First-principles data

formula  space group  case  theory  remark  result  experiment
trigonal ordered Sc0.5Al0.5N  #156  -2.4% biaxial strain in the (0001) plane  TASK  -  calculated direct gap Eg,dir 3.918 eV  -
Sc3YAlN5  I4mm  -  r²SCAN  without LO-TO splitting  maximum zone-center phonon frequency (no LO-TO splitting) 818 1/cm  -
tetragonal perovskite monostrontium ruthenate  #140  +2% uniaxial strain along [001]  HSE  -  volume per atom 12.0 Å^3/atom  unstrained SrRuO3 (Pnma): volume 12.08 Å³/atom (diffraction)
infinite-layer SrCuO2  -  +4.5% shear strain between [110] and [001]  vdW-DF-cx  -  lowest zone-centre optic mode frequency (negative when imaginary) 140.8 1/cm  -
Au2Pd2In  C2/m  on the lattice of Au2Cu2In  GGA-PBEsol  doubtful  Drude ħω_p (rms average over x, y and z) 7.616 eV  -
L12 Pt3In  Pm-3m  +2.4% uniaxial strain along [001]  GGA-PBEsol  -  N(E) within ~0.2 eV of EF 0.761 states/eV per atom; ⟨vF⟩ 3.863 10⁵ m/s; strain energy Es 4.987 meV/atom; uniaxial stress (tension positive) 4.026 GPa  -
cubic LiHfRhGe  #216  -  PET-OMAD-S (machine-learned potential)  without LO-TO splitting  maximum zone-center phonon frequency (no LO-TO splitting) 398 1/cm  -
Ge2Bi2Te3Se3  Cm  -  MACE-MPA-0+D3(BJ) (machine-learned potential)  -  bulk modulus B0 26 GPa  -
orthorhombic ordered AlAs0.75Sb0.25  #25  -  GGA-PBEsol  -  transverse acoustic velocity vT in polycrystalline form 3.058 km s⁻¹; Debye temperature ΘD from the average sound velocity 349.4 K  -
monoclinic Zr4CN2O  #10  on the lattice of Ti4CN2O  r²SCAN  -  average distance from each atom to its closest neighbor 2.120 Å; avg. NN distance at the Zr site (6 neighbors) 2.134 Å  -
hexagonal Fe3Pt3Sb2As  #174  -  PBEsol+SOC  -  net spin moment 0.91 μB/atom  -
tetragonal LaCdAsO  #129  -  rMGGAC  -  hole conductivity effective mass (directional harmonic mean) 0.420 m_0  -
orthorhombic BaPtInSn2  #44  -  optB88-vdW  -  volume per atom 27.6 Å^3/atom  -
tetragonal TaRh  #123  on the lattice of TaPt  HSE  -  calculated band gap 0.00 eV  unstrained TaRh (phase not stated): band gap 0 eV (a metal, no gap)
monoclinic ordered Ca2SnTe0.5Se2.5  #12  -  HSE  -  calculated band gap 1.72 eV  -
tetragonal Rb3O4F  #139  -  SevenNet-l3i5 (machine-learned potential)  -  lowest zone-centre optic mode frequency (negative when imaginary) 40.66 1/cm  -
delafossite copper(I) aluminate  #166  +1.6% uniaxial strain along [11-20]  r²SCAN  -  calculated band gap 2.23 eV  -
tetragonal ordered Cd0.25Hg0.25Zn0.5S  #121  -  GGA-PBEsol  doubtful  εs 11.7  -
lime (calcia)  -  +1.6% uniaxial strain along [110]  HSE  -  calculated band gap 5.26 eV  unstrained CaO (Fm-3m): band gap 6.9 eV (direct, from optical data)
monoclinic ordered CdSnP1.5Sb0.5  #5  +3% biaxial strain in the (010) plane  HISS  -  calculated direct gap Eg,dir 0.935 eV; strain energy Es 12.95 meV/atom; mean in-plane stress σ∥ (positive = tensile) 2.481 GPa  -
Co4NiPd3Si4  I-42m  -  HSE12  -  calculated band gap 0.00 eV  -
orthorhombic W3VCN  #44  +1.5% biaxial strain in the (010) plane  HSE12s  -  N(E) within ~0.2 eV of EF 0.249 states/eV per atom; strain energy Es 12.68 meV/atom; mean in-plane stress σ∥ (positive = tensile) 11.44 GPa  -
Sc4In2YN7  R3m  -  GGA-PBEsol  -  volume per atom 12.0 Å^3/atom  -
vacancy-ordered double perovskite Rb2HfCl6  Fm-3m  -  PET-MAD-S 1.6 (machine-learned potential)  -  formation energy from the elements -2.31 eV per atom  -